First-principles data

[SevenNet-0 (machine-learned potential)] BaHfFe2Si2 (P4mm), ε_biax = +1.6% in the (100) plane: atomic volume = 20.5 Å³ per atom
[GGA-PBEsol] Li2TaNbO6 (R3), +1.6% biaxial strain in the (0001) plane: atomic volume = 10.7 Å³ per atom
[GGA-PBEsol] Ga5AlAs6 (Cm): atomic volume = 23.0 Å³ per atom
[PET-OMat-S (machine-learned potential)] PtIrGeSi (Pmn21): atomic volume = 15.6 Å³ per atom
[GGA-PBE] Cd3BiSb (Cmme): atomic volume = 33.4 Å³ per atom
[GGA-PBEsol] HfZr2TaSi4 (Pmmm), pressure: 1.5 GPa: atomic volume = 16.7 Å³ per atom
[GGA-PBEsol] BiTiO3 (R3m), pressure: 2.5 GPa: atomic volume = 12.1 Å³ per atom
[GGA-PBE] aluminum antimonate (AlSbO4) (P63mc): atomic volume = 24.1 Å³ per atom
[r²SCAN] Li6SbBi (R-3m), ε_biax = -0.5% in the (0001) plane: atomic volume = 17.9 Å³ per atom
[GGA-PBEsol] 4H-zinc sulfide: atomic volume = 19.2 Å³ per atom [observed: volume 19.81 Å³/atom (4-layer polytype, diffraction)]
[GGA-PBEsol] dhcp palladium: atomic volume = 14.6 Å³ per atom [observed: Pd (Fm-3m): volume 14.75 Å³/atom (diffraction)]
[GGA-PBEsol] BaPbZr2O6 (Amm2): atomic volume = 14.6 Å³ per atom